First-principles data

GFN1-xTB (tight binding) predicts that GeSi2N4 in Imma ((001) plane strained biaxially by +1.6%, remaining dimensions unchanged) has a hole mass (harmonic mean over directions) of 1.447 m_e, an energy relative to the unstrained cell of 7.468 meV/atom and a mean in-plane stress, positive in tension of 7.602 GPa.
PET-OMAD-S (machine-learned potential) predicts that Cu2SeTe in P-6m2 (+1.6% uniaxial strain along [0001]) has a lowest optical phonon at the zone centre (negative if imaginary) of 95.07 cm⁻¹.
LDA gives berndtite (SnS2) in P-3m1 (+4.5% shear deformation between [11-20] and [1-100]) an energy relative to the unstrained cell of 7.031 meV/atom and a shear stress of 2.337 GPa.
MACE-MPA-0 (machine-learned potential) predicts that TaWMo2Ge4Si4 in Imm2 has a volume of 14.6 Å³ per atom.
Experiment gives HfCl4 (P2/c) a = 6.327, b = 7.377, c = 6.2 Å (diffraction, on the paper's own axes). Experiment gives unstrained HfCl4 (P2/c) a density of 3.9 g/cm³. PBE+D3(BJ) predicts that HfCl4 in P2/c (under uniaxial strain of +1% in the [100] direction) has a lattice constant a of 6.370 Å, a lattice constant b of 7.365 Å, a lattice constant c of 6.183 Å, a density of 3.883 g/cm³, a mean distance to the nearest neighbour of 2.377 Å and a shortest distance from Cl to its first shell of neighbours of 2.308 Å.
PBE+D3(BJ) predicts that RbPb2I5 in I4/mcm has a calculated band gap of 1.94 eV.
LAK gives LiMoC2 in R-3m a density of states within about 0.2 eV of the Fermi level of 0.316 states/eV per atom and a mean Fermi velocity of 4.712 10⁵ m/s.
PBEsol predicts that CaZn2 in Imma (at 3 GPa) has a longest distance from Ca to its first shell of neighbours of 3.644 Å and a change in volume of -5.032 %.
PBEsol+D3(BJ) predicts that HgZnSeTe in R3m has a volume of 27.4 Å³ per atom.
LDA gives ordered Hf0.5Zr0.5S2 in P-3m1 (-2.4% [1-100] uniaxial strain, lateral dimensions fixed) a hole mass (harmonic mean over directions) of 0.560 m_e.
PBE predicts that Sc3Ni5B2 in P4/mbm has a lattice constant a of 8.838 Å and a lattice constant c of 3.188 Å.
LAK predicts that hexagonal Co2Ge has a density of states within about 0.2 eV of the Fermi level of 0.855 states/eV per atom.
TPSS gives TaPO in P2_1/c (remark: doubtful: it includes the strain energy of another functional's geometry) a formation energy of -1.36 eV per atom.
Experimentally, NiO (Fm-3m) has a volume of 9.11 Å³/atom (diffraction). PBEsol gives NiO in R-3m a volume of 8.7 Å³ per atom.
r2SCAN+D3(BJ) predicts that PbSi5C6 in P3m1 has a hole mass (harmonic mean over directions) of 0.611 m_e.
r2SCAN+D3(BJ) predicts that ordered W0.5Mo0.5Se2 in P-6m2 (+1% isotropic strain within the (0001) plane) has an electron effective mass of 0.72 electron masses.
SevenNet-0 (machine-learned potential) gives Ta4NbWCN5 in Pm (+2.25% uniaxial strain along [010]) an energy relative to the unstrained cell of 5.765 meV/atom and a uniaxial stress, positive in tension of 6.996 GPa.
PBE predicts that MgZnF4 in P-421m (+2% biaxial strain in the (001) plane) has an energy relative to the unstrained cell of 3.448 meV/atom and a mean in-plane stress, positive in tension of 2.743 GPa.
PET-OMat-S (machine-learned potential) predicts that Sc2GeSiO7 in Cm (+1.6% isotropic strain within the (001) plane) has a volume of 12.5 Å³ per atom.
PBEsol gives InAl2As3 in C222 a longest distance from Al to its first shell of neighbours of 2.483 Å.
In the lab, Ni (Fm-3m) shows a volume of 10.94 Å³/atom (diffraction). PET-OMat-S (machine-learned potential) gives hcp Ni in P6_3/mmc (initially HCP) a volume of 10.8 Å³ per atom.
PBEsol predicts that PdNiAg2 in Pmmm has a volume of 14.6 Å³ per atom.
PBE gives Sr2ZrNbO6 in P4/mmm (at 8 GPa) a volume of 13.4 Å³ per atom.
PBE gives Mn2Co3Pd3 in P-4m2 (using the Mn2Co3Ni3 cell parameters) a mean distance to the nearest neighbour of 2.444 Å and a mean distance from the Pd site to its 12 nearest neighbours of 2.519 Å.
In the lab, unstrained Ba2ZrTiO6 (alloy, Pm-3m) shows a band gap of 3.3 eV (diffuse reflectance). GW (G₀W₀@PBE) gives Ba2ZrTiO6 in Fm-3m (under uniaxial strain of +2% in the [001] direction) a calculated band gap of 3.78 eV.
r2SCAN gives Be3CdS3Se in R3m an elastic Debye temperature of 429.3 K.
Experiment gives BaTiO3 (R3m) a = 5.654, c = 6.954 Å (diffraction). Experiment gives BaTiO3 (perovskite type) a density of 6.039 g/cm³ (X-ray cell volume). PBEsol predicts that rhombohedral BaTiO3 in R3m has a density of 6.100 g/cm³, a mean distance to the nearest neighbour of 2.062 Å, a lattice constant a of 5.636 Å, a lattice constant c of 6.924 Å and a shortest distance from Ti to another atom of 1.888 Å.
PBEsol predicts that Li6O2ClBr in P4/mmm (remark: doubtful) has an electron effective mass of 0.42 electron masses.
Experiment gives YFeO3 (perovskite, Pnma) a density of 5.667 g/cm³ (from unit-cell volume). r2SCAN predicts that hexagonal YFeO3 in P6_3/mmc (collinear AFM, moments changing sign from one (0001) plane to the next) has a density of 5.064 g/cm³ and a mean distance to the nearest neighbour of 2.014 Å.
PBE predicts that Ge2Si3C3Sn2 in R3m has a density of states within about 0.2 eV of the Fermi level of 0.172 states/eV per atom.
PBEsol predicts that Mn2ZrPbO6 in R3 (on the lattice of Mn2ZrSnO6) has a mean distance to the nearest neighbour of 2.005 Å and a mean distance from the Pb site to its 6 nearest neighbours of 2.522 Å.
PBEsol predicts that B-phase VO2 (under uniaxial strain of -2% in the [100] direction) has a density of states within about 0.4 eV of the Fermi level of 0.426 states/eV per atom, a spin polarisation near the Fermi level of 81.61 %, a largest spin moment on one atom of 1.128 μB, an energy relative to the unstrained cell of 2.910 meV/atom and a uniaxial stress, positive in tension of -3.839 GPa.